Calculated properties

CrLuO3 (space group R-3c) | PBE | calculated minimum direct energy gap 1.687 eV
Sn4Ge4Se7Te (space group Pm) | HSE06@PBE | calculated minimum direct energy gap 1.087 eV
TiZrPb2O6 (space group P4mm), +2.4% biaxial strain parallel to (001), zero out-of-plane strain | HSE06 | calculated minimum direct energy gap 3.406 eV
Zn2Cd2S3Se (space group P3m1) | LDA | calculated minimum direct energy gap 0.575 eV
InGaAlP3 (space group Cm), -1.5% uniaxial strain along [010] | HSE06@PBE | calculated minimum direct energy gap 2.227 eV
Ga3AlIn2N6 (space group P31m), -1.5% uniaxial strain along [1-100] | mBJ | calculated minimum direct energy gap 2.338 eV
wurtzite BeTe (space group P63mc), (0001)-plane biaxial strain: -1.5% | RPBE | calculated minimum direct energy gap 2.909 eV; vs measured: unstrained BeTe (F-43m): smallest direct gap 4.1 eV (298 K)
Sn4ZrS10 (space group P-3m1) | GLLB-SC | calculated minimum direct energy gap 2.431 eV
ordered ZnS0.5Se0.5 (space group Cm) | HSE06@PBE | calculated minimum direct energy gap 2.765 eV
W2InLiO8 (space group P2) | PBE+U | calculated minimum direct energy gap 2.864 eV
chalcopyrite ZnGeAs2 (space group I-42d), (001)-plane biaxial strain: +4.5% | HSE03 | calculated minimum direct energy gap 0.344 eV; vs measured: unstrained ZnGeAs2 (I-42d): band gap 1.16 eV (thermal gap, extrapolated to 0 K, conductivity)
ilmenite-type LiNbO3 (space group R-3), +2.4% biaxial strain in the (0001) plane, other dimensions held | HSE06@PBE | calculated minimum direct energy gap 5.861 eV; vs measured: unstrained LiNbO3 (R3c): smallest direct gap 4.12 eV (optical absorption)